First-principles data

When Nb6TlIn (Pm-3) is calculated with DFT-PBEsol, the volume is 18 Å³ per atom. When ScInAlGaO6 (R3) is calculated with DFT-PBEsol, the lattice constant a is 5.123 Å, the lattice constant c is 13.93 Å, the density is 5.545 g/cm³, the mean distance to the nearest neighbour is 1.953 Å, the shortest distance from Ga to its first shell of neighbours is 1.956 Å and the longest distance from Ga to its first shell of neighbours is 2.074 Å. When ordered Sc0.75In0.25N (No. 65) (under uniaxial strain of +2% in the [001] direction) is calculated with GLLB-SC, the computed smallest direct gap is 2.332 eV. When V2S5 (Cmmm) (at 1 GPa) is calculated with DFT (LDA) (remark: doubtful), the volume is 20 Å³ per atom. We ran DFT-PBEsol on B1 GaSb and found that its density of states within about 0.2 eV of the Fermi level is 0.558 states/eV per atom and its mean Fermi velocity is 11.82 10⁵ m/s. When ordered NbWS3.5Se0.5 (No. 6) (under uniaxial strain of -3.6% in the [100] direction, other dimensions fixed) is calculated with PBE+D3(BJ), the energy relative to the unstrained cell is 15.46 meV/atom and the uniaxial stress, positive in tension is -7.839 GPa. When Ru6PdNiSi4 (No. 6) is calculated with MACE-MPA-0 (machine-learned potential), the volume is 13 Å³ per atom. We ran DFT-PBE on ordered Mg0.2Zn0.8S (No. 119) and found that its hole mass (harmonic mean over directions) is 0.445 m_e. We ran MACE-MPA-0 (machine-learned potential) on LiCrAsCl (No. 156) and found that its volume is 18 Å³ per atom. We ran optB88-vdW on InSe (No. 194) (wurtzite-type initial configuration) (remark: doubtful: it includes the strain energy of another functional's geometry) and found that its energy relative to the P63/mmc structure is 152.8 meV/atom. In experiments on CuAlCr4S8 (F-43m) at ambient pressure, the ordered moment is 2.2 μB (for Cr, 2 K, powder neutron diffraction). We ran DFT-HSE06 on CuAlCr4S8 (No. 216) (pressurized to 12 GPa) and found that its largest spin moment on one atom is 3.048 μB. We ran DFT-PBEsol on InGaAlSb3 (Imm2) and found that its lattice constant a is 4.424 Å, its lattice constant b is 4.431 Å, its lattice constant c is 18.84 Å, its density is 5.188 g/cm³ and its mean distance to the nearest neighbour is 2.692 Å. We ran PBE+D3(BJ) on Sn3S2Se4 (No. 146) and found that its elastic constant C13 is 16.36 GPa, its elastic constant C33 is 30.85 GPa, its elastic constant C44 is 10.84 GPa and its Poisson's ratio (Hill average) is 0.252. When SiO2 (P42/mnm) is measured, the optical gap is 8.75 eV (single crystal, 290 K, optical absorption threshold). We ran DFT-PBE on α-quartz SiO2 and found that its computed smallest direct gap is 5.920 eV. As measured, Si (phase not stated) has a hole mass of 0.16 m_e (lowest hole mass). We ran vdW-DF-C09 on open-framework Si (Si24) (No. 63) and found that its hole mass (harmonic mean over directions) is 0.297 m_e. We ran PET-OMat-S (machine-learned potential) on FePt2Ni2 (No. 44) and found that its lowest optical phonon at the zone centre (negative if imaginary) is 89.46 cm⁻¹. When InSb3Se3Te3 (No. 160) is calculated with PBE0, the computed band gap is 0.9 eV. When InAlO3 (No. 161) (+2% biaxial strain parallel to (0001)) is calculated with MACE-MPA-0 (machine-learned potential), the volume is 11 Å³ per atom. When PbCl2-type BaCl2 (+1.5% biaxial strain parallel to (100)) is calculated with DFT-PBEsol, the energy relative to the unstrained cell is 2.049 meV/atom and the mean in-plane stress, positive in tension is 0.779 GPa. When In2MoO6 (No. 162) is calculated with DFT-PBEsol, the lowest optical phonon at the zone centre (negative if imaginary) is 53.35 cm⁻¹, the mean electronic relative permittivity is 7.041, the long-wavelength refractive index (mean over directions) is 2.653 and the birefringence (extraordinary less ordinary index) is 0.168. We ran DFT-r2SCAN on Al2TaBiO8 (No. 3) and found that its electron effective mass is 0.65 electron masses. We ran MACE-MPA-0 (machine-learned potential) on Ti2TaNbO8 (Pnc2) and found that its lowest optical phonon at the zone centre (negative if imaginary) is 35.19 cm⁻¹. We ran DFT-PBEsol on MoAl (No. 65) (under uniaxial strain of +3% in the [100] direction) and found that its volume is 15 Å³ per atom. We ran PW91 on ZrSiO4 (No. 216) (using the GeSiO4 cell parameters) (remark: doubtful) and found that its hole mass (harmonic mean over directions) is 2.646 m_e. When Si3C (No. 11) (using the Ge3C cell parameters) is calculated with DFT-r2SCAN, the density of states within about 0.2 eV of the Fermi level is 0.146 states/eV per atom. When Pb4CdSe3Te2 (No. 8) is calculated with PW91, the computed band gap is 0.6 eV. We ran HSE06@PBE on ordered Ba0.5Sr0.5HfO3 (No. 225) (+1% biaxial strain parallel to (111)) and found that its computed band gap is 5.2 eV. We ran PBE+D3(BJ) on TaPtS4 (P2/m) (at 0.5 GPa) and found that its volume is 19 Å³ per atom. We ran rev-vdW-DF2 on CuSiSb2 (No. 123) (remark: doubtful) and found that its mean Fermi velocity is 9.998 10⁵ m/s. When β-Ta (No. 136) (+1% biaxial strain parallel to (001)) is calculated with EAM (force field), the energy relative to the unstrained cell is 3.763 meV/atom and the mean in-plane stress, positive in tension is 3.254 GPa. Experimentally, unstrained NaNiO2 (C2/m) has a volume of 9.98 Å³/atom (diffraction). We ran SevenNet-l3i5 (machine-learned potential) on O'3-NaNiO2 (C2/m) (-3.6% biaxial strain in the (001) plane) and found that its volume is 10 Å³ per atom. We ran DFT-PBEsol on Pb2ZrSnSe6 (Cm) (+2.25% shear strain between [100] and [010]) and found that its electron effective mass is 0.52 electron masses.